Task: estimate the DD-RSH-CAM result for the point defect V_{Cu} in Cu₂Al₂TeSe₃ (C2, monoclinic).
Answer: E(1-/0) - E_VBM 0.08 eV and E_CBM - E(1-/0) 2.62 eV

Q: What does DFT (r2SCAN) give for interstitial Pt diffusion in 4H-silicon carbide (net charge 0) (remark: this method missed its lab check)?
A: The (0 0 1) in-plane migration barrier is 0.87 eV.

Q: What does DFT (r2SCAN) give for the fluorite-type neptunium dihydride(110) surface (outermost layer half a layer of NpH₂, subsurface NpH₂)?
A: The work function is 2.1 eV.

Task: estimate the r2SCAN with HSE06 band edges result for the point defect P_{Si} in Cu₂ZnSiTe₃S (Cm, monoclinic).
Answer: luminescence band width at 300 K for capture of an electron by the defect with charge +1 0.25 eV

Q: What does r2SCAN with HSE06 band edges give for the point defect V_{Bi} in Bi₂CuSbO₆ (P2₁/c, monoclinic) (remark: further charges may be stable)?
A: The number of unpaired electrons in the -2 charge state is 1 and the number of unpaired electrons in the -3 charge state is 0.00.

Q: What does DFT (r2SCAN) give for a random alloy of Y2.25La0.75Ru (Pnma) (remark: The cell didn't keep the structure that is given, since the atoms of one kind of site moved 0.22 Å together, so its values are those of a distorted form)?
A: The E_f is -0.3 eV atom⁻¹.

Task: estimate the r2SCAN with HSE06 band edges result for the point defect P_{Si} in bridgmanite (magnesium metasilicate) (Pnma, orthorhombic) (defect formation energy minimized over growth conditions).
Answer: defect formation energy at mid-gap 2.16 eV

Task: estimate the DD-RSH-CAM result for O vacancy in LiNbAs2O7 (P1) (site 1a at 0.96 0.01 0.64) (remark: From another starting structure this defect rearranged the whole cell, so a lower form exists, its energies are upper limits, and its levels may be wrong).
Answer: E(0/2+) - E_VBM 2.87 eV, E_CBM - E(0/2+) 2.80 eV, E(2-/0) - E_VBM 3.97 eV and E_CBM - E(2-/0) 1.70 eV

Task: estimate the hybrid DFT (HSE06) result for the lead diselenide(101̄) surface (C2/m, monoclinic) (outermost layer Se, subsurface Se and Pb, from the bulk band edges).
Answer: CBM depth below vacuum 4.5 eV

Q: What does hybrid DFT (HSE06) give for the La_{Hf}–Mg_{Hf} center in m-hafnia (remark: the host may rearrange around La_Hf–Mg_Hf(+2); the host may rearrange around La_Hf(+2); the host may rearrange around Mg_Hf(+2))?
A: The binding energy E_b for Fermi level at the host's own trapped hole's level (> 0 is attractive) is 0.38 eV.

Task: estimate the r2SCAN+rVV10 result for the chalcopyrite ZnGeSb₂(110) surface (outermost layer ZnGeSb₂, subsurface ZnGeSb₂, from the bulk band edges).
Answer: ionization potential 4.6 eV

Task: estimate the DD-RSH-CAM result for the point defect Li_{Ca} in monoclinic calcium gallate (at (0.46, 0.24, 0.15) on a 4e lattice site).
Answer: E(2+/3+) - E_VBM 1.51 eV, E_CBM - E(2+/3+) 5.29 eV, E(1-/0) - E_VBM 2.59 eV and E_CBM - E(1-/0) 4.22 eV

Q: What does DFT (r2SCAN) give for the V_{Cd}–Hᵢ center in zinc-blende cadmium telluride (F4̄3m, cubic)?
A: The E(1-/1+) - E_VBM is -0.03 eV.

Task: estimate the DFT (r2SCAN) result for the V_{O}–V_{Sn} center in rutile tin dioxide (P4₂/mnm, tetragonal) (remark: v_O–v_Sn can rearrange into a lower defect).
Answer: metastable E(1-/0) - E_VBM 0.63 eV

Q: What does DFT (r2SCAN) give for the Mg_{Si}–S_{O} center in low quartz (silica)?
A: The binding energy E_b for (Mg_{Si}-S_{O})[1-] formed from Mg_{Si}[1-] + S_{O}[0] (> 0 is attractive) is 1.86 eV and the binding energy E_b for (Mg_{Si}-S_{O})[2-] formed from Mg_{Si}[2-] + S_{O}[0] (> 0 is attractive) is 0.70 eV.

Task: estimate the r2SCAN with HSE06 band edges result for the point defect Li_{Sr} in monoclinic strontium metaniobate (defect formation energy minimized over growth conditions).
Answer: defect formation energy at mid-gap 1.20 eV

Task: estimate the DFT (r2SCAN) result for Ca₂CoRhO₆ (P1̄, triclinic).
Answer: nearest-neighbour Co–O distance 1.89 angstrom, nearest-neighbour Rh–O distance 1.97 angstrom and nearest-neighbour Ca–O distance 2.26 angstrom

Task: estimate the hybrid DFT (HSE06) result for a random solid solution of WSSe (P6₃/mmc, hexagonal).
Answer: bandgap calculated with spin–orbit coupling (SOC) 1.48 eV, theoretical E_g^dir 2.08 eV and theoretical bowing parameter b of the energy gap 0.00 eV
When WSSe (P3m1) is measured, the optical gap is 1.89 eV (film, 1 layer, 4 K, reflectance contrast and photoluminescence). When WSSe (alloy, P63/mmc) is measured, the optical gap is 1.77 eV (1 layer, micro-photoluminescence peak).

Task: estimate the hybrid DFT (HSE06) result for Hf on Zr's site next to La on Zr's site in monoclinic ZrO2 (P21/c) (remark: the host may rearrange around Hf_Zr–La_Zr(+1)).
Answer: magnetic moment (q = +1) 2 μ_B

Task: estimate the DFT (r2SCAN) result for BaLa2MnS5 (I4/mcm).
Answer: theoretical E_g^dir 1.86 eV

Q: What does DFT (r2SCAN) give for the delta-U₂Ti(101̄1) surface (outermost layer U, subsurface Ti)?
A: The work function is 3.8 eV.

Q: What does r2SCAN+U+rVV10 give for vanadium tetrafluoride (Pmna, orthorhombic)?
A: The exfoliation energy per unit area is 12.8 meV/Å², the exfoliation energy per atom is 32 meV per atom, the exfoliation energy E_exf referenced to a more stable stacking sequence is 14.3 meV/Å² and the monolayer ionization potential is 8.91 eV.

Task: estimate the DFT (r2SCAN) result for the La₃InO₆(110) surface (Cmc2₁, orthorhombic) (outermost layer O, subsurface La).
Answer: specific surface energy 0.8 J m-2

Q: What does r2SCAN+rVV10 with HSE06 band edges give for the point defect Co_{In} in AgCdInSe₃ (Cm, monoclinic)?
A: The zero-phonon line energy E_ZPL for capture of an electron by the defect with charge 0 is 0.55 eV, the E_rel (e⁻ capture at q = 0) is 0.12 eV, the photoluminescence peak energy for radiative recombination of a conduction-band electron with the defect in charge state 0 is 0.43 eV and the luminescence band width at 300 K for capture of an electron by the defect with charge 0 is 0.19 eV.